DFT results

Formula  Symmetry  Method  Result  expt.
Cs3MoN3  C2/m  DFT-r2SCAN  cell volume per atom 26 Å³/atom  -
P2 Pd15  R-3  DFT-r2SCAN  cell volume per atom 15 Å³/atom  volume 14.65 Å³/atom (diffraction)
Ba2PtIrN2  Pmmm  DFT-r2SCAN  formation energy per atom -0.7 eV atom⁻¹  -
Cl2 Nb1 O2 Rb1  P2_1/m  DFT-HSE06  computed smallest valence-to-conduction band separation at the same k-point 3.75 eV  -
1T-rhodium ditelluride  -  DFT-r2SCAN  total magnetic moment per atom 0.0 μB/atom  -
thallium fluoride (TlF)  Fm-3m  rev-vdW-DF2  density ρ 8.44 g/cm^3  TlF (Pbcm): density 8.23 g/cm³ (277 K)
Br2 H6 N2 Sn1  C2/m  r2SCAN+rVV10  cell volume per atom 15 Å³/atom  -
Si3 Th2 Y3  P6_3/mcm  DFT-r2SCAN  density ρ 6.51 g/cm^3; cohesive energy of the solid 5.44 eV atom⁻¹; total density of states (TDOS) at EF 0.724 per eV per atom  -
N1 Th3 Tl1  Pm-3m  DFT-r2SCAN  density ρ 12.09 g/cm^3; formation energy ΔEcp relative to the most competing phases 38 meV per atom; cohesive energy of the solid 5.69 eV atom⁻¹; total density of states (TDOS) at EF 0.86 per eV per atom  -
AgReO4  I41/a  r2SCAN, of the electrons alone, at long wavelengths  refraction index 2.068; birefringence δ 0.002  -
half-Heusler NiZnSb  -  r2SCAN, from the optical spectrum  Drude plasma energy ħω_p 6.77 eV  -
Mg1 Na2 O4 Pb1  P2/m  DFT-r2SCAN  cell volume per atom 12 Å³/atom  -
Bi1 Na1 Pb2 S4  P4/nmm  r2SCAN+rVV10  density ρ 6.41 g/cm^3; formation energy ΔEcp relative to the most competing phases 48 meV per atom; cohesive energy of the solid 3.51 eV atom⁻¹; total density of states (TDOS) at EF 0.04 per eV per atom  -
chromyl fluoride (CrO2F2)  P-42_1m  r2SCAN+rVV10  total magnetic moment per atom 0.0 μB/atom  -
Co1 Ge3 Th1  I4mm  DFT-r2SCAN  bulk resistivity at room temperature 24 μΩ cm  -
N2 Sc1 Ti1  I4_1/amd  DFT-r2SCAN  density ρ 4.86 g/cm^3; formation energy ΔEcp relative to the most competing phases 26 meV per atom; cohesive energy of the solid 6.61 eV atom⁻¹; total density of states (TDOS) at EF 0.33 per eV per atom  -